Computed values

GdPtTl [No. 62]
functional: PBE+U
net spin moment: 2.42 μB per atom

CdMnTe2 [R3m]
functional: GGA-PBE
remark: not the ground state
largest local spin magnetic moment μ_spin: 4.303 μ_B

BaHf2O6Sr [No. 160]
functional: revTPSS
remark: doubtful
cell volume per atom: 14.2 Å^3/atom

paraelectric hexagonal MnO3Y [No. 194], FM
functional: GGA-PBEsol
formation energy from the elements: -2.72 eV per atom

B4N3P [No. 8], biaxial ε∥ = -1.5%, (001) plane
functional: GGA-PBEsol
length of lattice vector a: 10.06 Å
unit cell dimension b: 2.664 Å
c-axis lattice parameter: 4.757 Å
ρ: 3.394 g/cm3
mean distance to the closest neighbouring atom: 1.611 Å
shortest P–X distance (X in the first shell): 1.791 Å

Ti3Ni3SiGe2 [P-62m]
functional: r²SCAN
N(EF): 0.632 states/eV per atom

LaO3Y [No. 156], biaxial ε∥ = -1%, (10-10) plane
functional: GGA-PBEsol
lowest optical-branch frequency at the BZ center (negative for an imaginary mode): 121.3 cm⁻¹

Al3Co2Cu3 [No. 187], same cell size and shape as Rh2Cu3Al3
functional: GGA-PBE
N(E) within ~0.2 eV of EF: 0.731 states/eV per atom
spin polarization near EF: -15.58 %
largest local spin magnetic moment μ_spin: 0.637 μ_B

3R-GaSe, biaxial ε∥ = +2%, (0001) plane
functional: r2SCAN+D3(BJ)
cell volume per atom: 25.1 Å^3/atom
measured: unstrained GaSe (P63/mmc): volume 24.24 Å³/atom (diffraction)

GeSi [No. 164], -3% uniaxial deformation along [0001]
functional: GGA-PBEsol
elastic strain energy: 10.70 meV atom⁻¹
uniaxial tensile stress (negative in compression): -5.289 GPa

NiPt2 [No. 225]
functional: GGA-PBE
calculated band-gap energy: 0.00 eV

CrMoTe6 [No. 225]
functional: GGA-PBE
cell volume per atom: 37.3 Å^3/atom

Al2MgS2Se2 [No. 166], ε_biax = -2.4% in the (0001) plane, all other strains zero
functional: HSE
calculated minimum direct energy gap: 3.685 eV

O4SiSn [No. 51]
functional: GGA-PBE
formation energy from the elements: -1.95 eV per atom

rock-salt BrNa [No. 225]
functional: GGA-PBE
hole effective mass (harmonic mean over directions): 0.993 m_e

AlGaN2 [No. 123]
functional: GW (G₀W₀@PBE)
calculated band-gap energy: 1.97 eV